Calculated properties

At the r²SCAN level, mercury incorporated on the aluminum sublattice (Hg_Al) in VAl12 (Im-3, no. 204) (1 in 24) shows a cell length a of 7.558 Å, an average of the 11 shortest interatomic distances from the doping site of 2.880 Å and a relative change in volume per atom of 1.299 %.
According to AM05, HfTi5Nb2N8 (I4/mmm, no. 139) has an electronic DOS in a window of about ±0.4 eV centered on the Fermi energy of 0.422 states/eV per atom.
According to r2SCANh, Li2SO4 (Cmcm, no. 63) has a calculated max. energy gap near E_F of 8.054 eV and a calculated E_LUMO − E_HOMO of 8.054 eV.
At the rev-vdW-DF2 level, bismuth incorporated on the selenium sublattice (BiSe) (site 1 of 2) in epsilon-InSe (1 in 16) shows a substitutional energy of 1.86 eV.
According to HISS+SOC, the (110) facet of MgCdS2 (Pmc2_1, no. 26) (14.1 Å film) has a calculated bandgap energy of 3.70 eV.
At the r²SCAN level, a neutral tin-site vacancy (VSn) (site 5 of 7) in SnGe (R3m, no. 160) (42-atom cell) shows an electronic DOS in a window of about ±0.4 eV centered on the Fermi energy of 0.197 states/eV per atom.
At the PET-MAD-S 1.6 (machine-learned potential) level, a neutral yttrium antisite on the tellurium site (YTe) in Y6RhTe2 (P31m, no. 157) (27-atom cell, from the pure elements) shows a ΔE_f of 3.99 eV.
At the RS-DDH level, a neutral iodine antisite on the bromine site (IBr) in KIBr2 (R-3m, no. 166) (28-atom cell) shows a calculated max. energy gap near E_F of 4.183 eV and a calculated E_LUMO − E_HOMO of 4.183 eV.
At the OFR2 level, the neutral germanium self-interstitial (Ge_i) in HfTiGe2O8 (Cm, no. 8) (36-atom cell, from the pure elements) (remark: doubtful: it includes the strain energy of another functional's geometry) shows a ΔE_f of 5.01 eV.
At the PBEsol level, the (001) facet of Ca2WO5 (C2, no. 5) (21.5 Å film) shows an E_surf of 0.63 J/m2.
At the BEEF-vdW level, a neutral barium antisite on the calcium site (BaCa) in Ba9SrCa2 (P4/mmm, no. 123) (24-atom cell) shows an electronic DOS in a window of about ±0.4 eV centered on the Fermi energy of 1.507 states/eV per atom.
At the r²SCAN level, the (110) facet of Ba3Mg2 (P4/mmm, no. 123) (9.1 Å film) shows a mean NN distance of 3.772 Å, an extent of the slab's atomic coordinates along the surface normal of 6.356 Å and a minimum interatomic distance of 3.614 Å.
According to PBEsol, Cu2Fe2Co2Sn3Ge (Pmm2) has a density of 9.050 g/cm3, a mean NN distance of 2.502 Å, a cell length a of 3.899 Å, a lattice parameter b of 5.171 Å, a c lattice constant of 7.149 Å and a Ge–neighbour distance averaged over the 6 closest atoms of 2.451 Å.
At the HSE06 level, phosphorus incorporated on the silicon sublattice (PSi) in a sheet of InSiTe3 (1 in 6) shows a work function φ of 4.49 eV.
At the PBEsol level, the (010) facet of W2Ga2Al7 (C2/m, no. 12) (8.1 Å film) shows an E_surf of 1.44 J/m2.
At the r²SCAN level, the (110) facet of Ti2VSn (P4/mmm, no. 123) (11.7 Å film) (remark: doubtful: it includes the strain energy of another functional's geometry) shows an E_surf of 1.66 J/m2.
At the SevenNet-0 (machine-learned potential) level, ilmenite-type LiNbO3 (R-3) shows an atomic volume of 11.7 Å³/atom. As measured, it has a volume of 11.26 Å³/atom (diffraction).
According to PBEsol, platinum incorporated on the indium sublattice (PtIn) in thortveitite-type In2Si2O7 (1 in 6) has a M_tot per cell of 1 Bohr magnetons and a largest on-site spin moment of 0.554 Bohr magnetons.
According to HSE06, Sb5Se8 (F-43m, no. 216) has an electronic DOS in a window of about ±0.4 eV centered on the Fermi energy of 0.189 states/eV per atom.
According to r2SCAN+rVV10, Bi2Te3-type In2Te3 (R-3m) has a cell length a of 4.269 Å and a c lattice constant of 29.30 Å. Experiment gives it a = 4.27, c = 29.65 Å (tetradymite type, high-pressure phase).
At the PBEsol level, Hg6TeSSe4 (Cm, no. 8) shows a speed of sound (shear waves, polycrystal) of 1.318 km/s and a θ_D^el of 143.6 K.
According to HISS, the (11-20) surface of TiMoAlC (P63mc) (7.5 Å film) has an electronic DOS in a window of about ±0.2 eV centered on the Fermi energy of 0.308 states/eV per atom.
At the PBEsol level, a neutral Mg-on-Se antisite (next to 1 Mg and 3 Sc) in MgYSc4Se8 (R3m) (28-atom cell, from the pure elements) shows a ΔE_f of 3.89 eV.
At the r²SCAN level, a neutral silicon-site vacancy (VSi) (5-fold site) in Ba2ZnGa4Si3 (P-4m2, no. 115) (30-atom cell, from the pure elements) shows a ΔE_f of 1.35 eV.
According to MACE-MPA-0 (machine-learned potential), Ca3As2P (P-62m, no. 189) has a ΔH_f of -1.10 eV per atom.
At the r²SCAN level, a neutral silicon antisite on the germanium site (SiGe) (site 5 of 7) in Ge7Si (P2_1/m, no. 11) (64-atom cell, Ge-rich) shows a ΔE_f of -0.15 eV.
At the LDA level, a neutral S-on-Ge antisite in CuCrGeS4 (C2/m) (28-atom cell, from the pure elements) (remark: doubtful: it includes the strain energy of another functional's geometry) shows a ΔE_f of 1.58 eV.
According to PBEsol+DMFT, mercury incorporated on the gallium sublattice (HgGa) in Mn3GaC (R-3m, no. 166) (1 in 7) has a maximum long-time d-shell magnetic moment in the paramagnetic phase of 2.585 Bohr magnetons and a largest instantaneous d-shell magnetic moment of 3.026 Bohr magnetons.
According to r²SCAN, the (010) facet of MgLa2Co2 (Immm, no. 71) (11.4 Å film) has an electronic DOS in a window of about ±0.2 eV centered on the Fermi energy of 0.802 states/eV per atom.
According to PBEsol, CoCuIn2 (P6/mmm, no. 191) has an electronic DOS in a window of about ±0.4 eV centered on the Fermi energy of 0.710 states/eV per atom, a spin polarisation in the vicinity of the Fermi level of -51.00 % and a largest on-site spin moment of 1.037 Bohr magnetons.
At the PBEsol level, CaZn3Al (I4mm) shows a softest optical mode frequency at q = 0 (negative if unstable) of 68.32 cm⁻¹.
At the PBEsol+DMFT level, TaV5Ni2 (P-4m2, no. 115) shows a maximum long-time d-shell magnetic moment in the paramagnetic phase of 0.343 Bohr magnetons, a largest instantaneous d-shell magnetic moment of 1.919 Bohr magnetons and a quasiparticle mass enhancement of 1.378.